Calculations on NaLiN2O6 (R-3, rhombohedral) with PBEsol yield a static dielectric constant κ of 6.2.
With LDA, we obtain for the (010) surface of CaC2-II (C2/c, monoclinic) (4.1 Å film) a valence band maximum below the vacuum level of 5.93 eV.
With PBEsol, we obtain for N substituting for C (site 6 of 6) in TiSi5C6 (P3m1) (16.7% N) an a-axis length of 3.095 angstrom, a cell parameter along the c axis of 15.34 angstrom, a mean dopant-site bond length (CN = 4) of 1.924 angstrom and an atomic volume change ΔΩ/Ω_0 of -1.373 %.
Calculations on Ba2Sr2IrRhO8 (Amm2) with PBEsol yield a ΔH_f of -2.06 eV/atom.
With HSE06, we obtain for the (11-20) surface of ZnGeN2 (R3m) (6.4 Å film) an electron affinity (EA) of 4.67 eV.
Calculations on a neutral Sc-site vacancy in CdSc2O4 (Fd-3m, cubic) (28-atom cell) with r2SCAN yield an average outward relaxation of the first-neighbor shell around the defect of 0.247 angstrom and a largest displacement magnitude among host-lattice atoms of 0.283 angstrom.
With PBEsol+D3(BJ), we obtain for the (001) surface of CsI3 (Pnma, orthorhombic) (15.7 Å film) a valence band maximum below the vacuum level of 6.08 eV.
With HSE06@PBE, we obtain for the (11-20) surface of LiNbS3 (R-3, rhombohedral) (12.3 Å film) a computed direct band gap of 2.048 eV.
With r2SCAN, we obtain for a substitutional Se impurity at the P site in In3AlP4 (P-42m, tetragonal) (under -2.4% of biaxial strain in the (001) plane, 6.25% Se) a computed largest energy gap near the Fermi level of 1.613 eV and a computed E_LUMO − E_HOMO of 0.000 eV. In experiments on In3AlP4 (alloy, P63mc), the band gap is 2.05 eV (nanostructure, 300 K, cathodoluminescence).
Calculations on a substitutional W impurity at the Mo site in TaMoS4 (P-6m2, hexagonal) (1 in 4) with vdW-DF-cx yield a substitutional energy of 0.23 eV.
Calculations on a two-dimensional (2D) nanosheet of BiSbS3 (P21/m, monoclinic) (2 layers) with PBEsol+D3(BJ) yield a computed band gap of 0.58 eV.
With PW91, we obtain for TaW2 (Fmmm, orthorhombic) a near-Fermi-level density of states (DOS, window half-width ≈ 0.2 eV) of 0.440 states/eV per atom and an average electron speed at the Fermi level of 8.063 10⁵ m/s.
Calculations on a two-dimensional (2D) nanosheet of WMoSe4 (Pmma, orthorhombic) (2 layers) with rev-vdW-DF2 yield a directionally averaged hole effective mass (harmonic mean) of 1.475 m₀.
With WC, we obtain for K3AuGe4 (Pmmn) (remark: doubtful: it includes the strain energy of another functional's geometry) a ΔH_f of -0.26 eV/atom.
With PBE, we obtain for the (11-20) surface of Pb2SnS2Se (P3m1) (8.5 Å film) a surface energy σ of 0.20 J m-2.
Calculations on the (100) surface of TiNbSi2 (Immm, orthorhombic) (3.6 Å film) with PET-MAD-S 1.6 (machine-learned potential) yield a surface energy σ of 1.93 J m-2.
With HSE06@PBE, we obtain for K2PdCl4 (P4/mmm) a computed E_LUMO − E_HOMO of 2.988 eV.
With PET-OMat-S (machine-learned potential), we obtain for SnC3Si8 (C222) a bulk modulus of 117 GPa.
Calculations on a substitutional P impurity at the C site in T2-MgAl2C2 (25% P) with PBE yield a computed E_LUMO − E_HOMO of 0.000 eV.
With PBEsol, we obtain for N substituting for O in KPd2O3 (R-3m) (1 in 12) a computed E_LUMO − E_HOMO of 0.000 eV.
Calculations on WMoGeSi3 (P4mm) with PBE yield a ΔH_f of -0.31 eV/atom.
Calculations on a two-dimensional (2D) nanosheet of WMoS2O2 with HSE06 yield a computed band gap of 1.89 eV.
With PBEsol, we obtain for a substitutional Pt impurity at the Ni site in Co3NiSi4 (R3, rhombohedral) (1 in 4) a near-Fermi-level density of states (DOS, window half-width ≈ 0.4 eV) of 0.344 states/eV per atom.
Calculations on a film, in (110) orientation, of RuIrSi2 (about 15 Å thick, with Co for the outermost Ru) with r2SCAN yield a computed band gap of 0.00 eV.